Simulation summary

With r2SCAN, we obtain for trigonal NiCu6S7 [P3m1, No. 156] a volume of 17 Å³ per atom.

Calculations on monoclinic BeCs2Cl4 [P2_1/m, No. 11] with r2SCAN yield a calculated band gap of 6.0 eV.

With DD-r²SCANH with spin-orbit coupling, we obtain for tetragonal SrLiN [P4_2/mmc, No. 131] an excess of the least direct gap over the band gap by DD-r2SCANH of 0.61 eV.

With PBE, we obtain for rhombohedral Ag3AsSe3 [R3c, No. 161] a calculated least direct gap of 1.23 eV.

Calculations on Fe2(NH3)2S3 [R32] with r2SCAN yield a largest atomic moment of 3.34 μB, a magnetisation of 0.00 T and a lead of parallel spins over the best other order of -542.4 meV per magnetic atom.

With r2SCAN, we obtain for orthorhombic V2LiCl6 [Pnnm, No. 58] an energy of formation of -1.8 eV per atom.

With r²SCAN+rVV10, we obtain for defect stannite In2ZnSe4 an energy of formation of -0.7 eV per atom.

With r²SCAN+U, we obtain for hexagonal Ni3Li2F8 [P6_3mc, No. 186] a density of 4.03 g/cm³ and an energy above competing phases of 36 meV/atom.

Calculations on tetragonal CrYO4 [I4_1/amd, No. 141] with r2SCAN yield a density of 4.31 g/cm³, an energy above competing phases of -20 meV/atom, a cohesive energy of 6.00 eV/atom and a states at Fermi level of 0.52 per eV per atom.

Calculations on half-Heusler TiRhSb [F-43m] with r²SCAN with spin-orbit coupling yield a split-off energy of the valence edge in r2SCAN of 0.135 eV, a spin splitting at the valence edge in r2SCAN of 0.000 meV, a spin splitting at the conduction edge in r2SCAN of 0.000 meV, a Rashba coefficient of the conduction edge in r2SCAN of 0.01 eV Å and a valley splitting of the valence edge in r2SCAN of 0.000 meV.

Calculations on tetragonal Cu2SrS2 [I4/mmm, No. 139] with HSEsol yield a calculated least direct gap of 2.02 eV, a density of 5.32 g/cm³ and an energy above competing phases of 46 meV/atom.

With r²SCAN+rVV10, we obtain for Ca3AlP3 [Pnma] a volume of 23 Å³ per atom.

Calculations on rock-salt RbBr [Fm-3m] with PBE yield a net moment of 0.0 μB per atom.

Calculations on RbCuF6 [R-3m] with HSE06 yield a calculated band gap of 2.6 eV.

With PBE, we obtain for tetragonal HfGeTe [P4/nmm, No. 129] a density of 9.68 g/cm³, an energy above competing phases of 10 meV/atom, a cohesive energy of 4.84 eV/atom and a states at Fermi level of 0.15 per eV per atom. In experiments on it, the density is 9.88 g/cm³ (tetragonal, X-ray density).

Calculations on NbTe2 [P-3m1] with r²SCAN+D4 yield an energy of formation of -0.5 eV per atom.

Calculations on triclinic HgB2O3 [P-1, No. 2] with r²SCAN+rVV10 yield a density of 5.66 g/cm³, a cohesive energy of 5.72 eV/atom and a states at Fermi level of 0.104 per eV per atom.

With r2SCAN, we obtain for hexagonal AsF5 [P6_3/mmc, No. 194] a calculated least direct gap of 6.02 eV.

With r2SCAN, we obtain for rhombohedral GaInZn3O6 [R3m, No. 160] a bulk modulus of 167 GPa.

With PBE, we obtain for cubic Laves phase Fe2Lu a volume of 15 Å³ per atom.

With r²SCAN+rVV10, we obtain for hexagonal Sc2O2Se [P6_3/mmc, No. 194] a calculated least direct gap of 2.28 eV.

Calculations on CaGdIn2 [P4/mmm] with r2SCAN yield a calculated band gap of 0.0 eV.

With r2SCAN, we obtain for tetragonal PtCoFe [I4mm, No. 107] a volume of 13 Å³ per atom.

With HSE06+D3, we obtain for monoclinic GaSe [C2/m, No. 12] a volume of 26 Å³ per atom. In experiments on GaSe (P63/mmc), the volume is 24.13 Å³/atom (diffraction).

With PBE, we obtain for tetragonal Sn2AuCs2 [I-4, No. 82] an energy of formation of -0.3 eV per atom.

With PBE, we obtain for BiSbO3 [Imma] a calculated least direct gap of 2.77 eV.

With r²SCAN linear response, we obtain for monoclinic TcLi2O3 [C2/m, No. 12] a Curie-Weiss temperature by linear response of -1248 K.

With PBE+D3, we obtain for triclinic P2O2Br8 [P-1, No. 2] a volume of 32 Å³ per atom.

With r²SCAN+rVV10, we obtain for alabandite (MnS) an energy of formation of -1.1 eV per atom. Experimentally, it has a formation enthalpy of -214 kJ/mol (298 K, thermochemical tables).

Calculations on orthorhombic ZnLu2BaO5 [Imm2, No. 44] with r²SCANh yield a volume of 13 Å³ per atom.

Calculations on Dy2CO [R-3m] with r2SCAN yield a density of 9.62 g/cm³ and a states at Fermi level of 0.038 per eV per atom.

With PBEsol+DMFT at 600 K with J = 0.4 eV, we obtain for rhombohedral TcMnO3 [R-3, No. 148] (j: 0.4, double counting: following, kelvin: 600) a magnetic ions' share of the states at the poorer edge of the gap by DMFT, taken as 0 if there is no gap or a wide band sets it of 49 %.